Computed values

r2SCAN+rVV10 gives CdMgP4Sn2 (#82) a mean atomic volume of 25.0 Å³/atom.
As measured, AlAu2Sc (Fm-3m) has a superconducting temperature of 4.95 K (from the heat capacity, on a polycrystal). anisotropic Eliashberg theory in r2SCAN gives L21 AlAu2Sc a Tc within anisotropic Migdal-Eliashberg theory at the r2SCAN level of 5.2 K.
r²SCAN gives Br3InPb (#63) a formation enthalpy of -0.94 eV atom⁻¹.
r²SCAN predicts that O3Rb2SbTl (#198) has a formation enthalpy of -1.47 eV atom⁻¹.
When H2Tm (Fm-3m) is measured, the formation enthalpy is -53.8 kcal/mol (from dissociation pressures). r²SCAN predicts that cubic H2Tm has a formation enthalpy of -0.80 eV atom⁻¹.
HSE06 predicts that B3LuO8Si (#33) has a calculated direct band gap of 7.71 eV.
r²SCAN gives Br6CsRb (#11) a density of 3.79 g/cm^3, a decomposition energy (negative if stable) of 0 meV atom⁻¹ and an E_coh per atom of 2.26 eV atom⁻¹.
r2SCAN+rVV10 predicts that NaS2Se4Th2 (#71) has a mean atomic volume of 25.7 Å³/atom.
r²SCAN predicts that Al2O6RbTa (#148) (temperature: 300) has a κ_L along the highest-κ direction at 300 K (r2SCAN, BTE) of 5.14 W m-1 K-1, a r2SCAN phonon thermal conductivity κ_ph in the direction of poorest heat conduction at 300 K of 1.43 W m-1 K-1, a ratio of the largest to the smallest principal lattice thermal conductivity at 300 K calculated with r2SCAN of 3.6, an average lattice thermal conductivity κ_L at 300 K without isotope scattering (Boltzmann transport equation, r2SCAN) of 3.92 W m-1 K-1, a mean relative phonon linewidth at 300 K (r2SCAN) of 2.5 % and an off-diagonal share of the lattice thermal conductivity at 300 K from r2SCAN Boltzmann transport of 6 %.
r²SCAN predicts that LuAgSe2 (P-421m) has a formation enthalpy of -1.35 eV atom⁻¹.
r2SCAN+rVV10, averaged at 300 K predicts that AsBa2Br (#166) has a ⟨m_h*⟩ of 3.11 mₑ.
r²SCAN predicts that PbTe3Tl4 (#140) has an optical permittivity ε_opt of 19.13.
HSE06 gives (CF4)(ClF) (Pm) a calculated E_g of 4.46 eV.
r2SCAN+rVV10 predicts that In4Sn (#166) has a magnetic moment of 0.00 μB per atom.
r2SCAN+rVV10 predicts that AlAuS2 (#166) has a modulus of elasticity in shear of 32.2 GPa and a Young's modulus (Y) of 86.3 GPa.
r²SCAN predicts that H6V2Zr (#139) (without spin polarization) has a mean atomic volume of 7.1 Å³/atom.
a calculation of effective masses (r2SCAN on HSE06+D3's structure, without spin-orbit coupling) predicts that Mo2Te6W (#160) (remark: or more) has a highest hole effective mass in any crystal direction of 50 mₑ.
r2SCAN+rVV10 predicts that cubic Cl3KMg has a magnetic moment of 0.00 μB per atom.
r2SCAN+rVV10 predicts that AcBa4SbTe4 (#139) has a mean atomic volume of 42.1 Å³/atom.
r²SCAN gives As2Ir2Sr (#154) a mean atomic volume of 20.7 Å³/atom.
r²SCAN gives ThPd2Ge2 (I4/mmm) a mean atomic volume of 18.9 Å³/atom.
In the lab, CaO3Ti (Pnma) shows an electronic permittivity of 6.3 (perovskite). r2SCAN with independent particles and HSE06's gap predicts that orthorhombic CaO3Ti (#62) has a high-frequency dielectric constant ε_∞ in the independent-particle approximation of 4.98, an Abbe number of 18.9, a polarization-dependent absorption edge shift of 0.01 eV and an absorption coefficient at 589 nm of 0.00 per μm.
r2SCAN+rVV10 predicts that BaZnGeF (P4/nmm) has a minimum plasma energy over polarizations of 0.29 eV, a solar absorptance of a flat surface of 61 %, a plasmonic FOM (−Re ε/Im ε) at 633 nm of 0.00 and a R at 633 nm of 28 %.
r²SCAN predicts that Ac2CaO3Te (#12) has a magnetic moment of 0.00 μB per atom.